First-principles data

- intermetallic Cu₅Zn₂Ga (space group I4/mmm): GGA-PBEsol atomic volume 12.2 Å3/atom
- HfSiC₂ (space group P6₃mc): WC atomic volume 13.1 Å3/atom
- Lu₈O₈H₇F (space group R3m), pressurized to 20 GPa: r²SCAN atomic volume 10.5 Å3/atom
- intermetallic HfMnAu₆ (space group C2/m), under uniaxial strain of +2.4% in the [010] direction: PET-OMat-S (machine-learned potential) atomic volume 17.9 Å3/atom
- scandium sulfide Sc₃S₂ (space group R-3m): GGA-PBEsol atomic volume 18.9 Å3/atom
- intermetallic Cd₇Cu (space group Cmmm): r²SCAN atomic volume 20.6 Å3/atom
- Magnéli phase W₁₀O₂₉: r²SCAN atomic volume 13.8 Å3/atom [lab value: volume 13.67 Å³/atom (diffraction)]
- rubidium cesium niobium oxide Rb₂CsNbO₄ (space group Fmm2): GGA-PBEsol atomic volume 24.4 Å3/atom
- Ga₂BN₃ (space group Imm2), pressurized to 5 GPa: revTPSS atomic volume 9.2 Å3/atom
- L10 TiIr: HSE atomic volume 14.7 Å3/atom [lab value: volume 15.21 Å³/atom (diffraction)]
- intermetallic Y₃PdZn₂ (space group P4/mmm), under uniaxial strain of -1.2% in the [001] direction: r²SCAN atomic volume 22.1 Å3/atom
- C₈H₆N₂O₂Te₄ (space group P-1): r2SCAN+D3(BJ) atomic volume 14.6 Å3/atom
- hafnium gallium carbide Hf₅Ga₂C₃ (space group R-3m), -0.8% equibiaxial strain in (10-10): MACE-MPA-0 (machine-learned potential) atomic volume 15.4 Å3/atom
- Cu₂MgSnS₂Se₂ (space group C2): GGA-PBEsol atomic volume 21.9 Å3/atom
- Mg4HfGeO8 (space group C2/m): r²SCAN atomic volume 11.0 Å3/atom
- tetrataenite (FeNi), pressurized to 2 GPa: EAM (force field) atomic volume 10.3 Å3/atom [lab value: FeNi (P4/mmm) at ambient pressure: volume 11.49 Å³/atom (diffraction)]
- lithium platinum hydride Li₂PtH₆ (space group Fm-3m), under uniaxial strain of +2% in the [110] direction: GGA-PBEsol atomic volume 8.1 Å3/atom
- intermetallic MgZrCoIn (space group F-43m): r²SCAN atomic volume 17.0 Å3/atom
- calcium ruthenium oxide CaRuO₃ (space group P6₃/mmc): GGA-PBEsol atomic volume 11.7 Å3/atom [lab value: CaRuO3 (Pnma): volume 11.29 Å³/atom (diffraction)]
- Ru2PtAgAl6 (space group Amm2): r2SCAN+rVV10 atomic volume 14.2 Å3/atom
- vanadium ruthenium germanide V₅RuGe₂ (space group P-4m2), under uniaxial strain of -0.8% in the [100] direction: HSE03 atomic volume 13.0 Å3/atom
- cesium aluminum sulfide CsAlS₂ (space group C2/c), under uniaxial strain of -2.25% in the [010] direction: HSE atomic volume 31.5 Å3/atom
- silver cobalt iodide Ag₂CoI₄ (space group P-42m), magnetic configuration: parallel: r2SCAN+rVV10 atomic volume 36.1 Å3/atom
- platinum iridium germanide Pt₃IrGe₄ (space group C2/m): GGA-PBEsol atomic volume 16.4 Å3/atom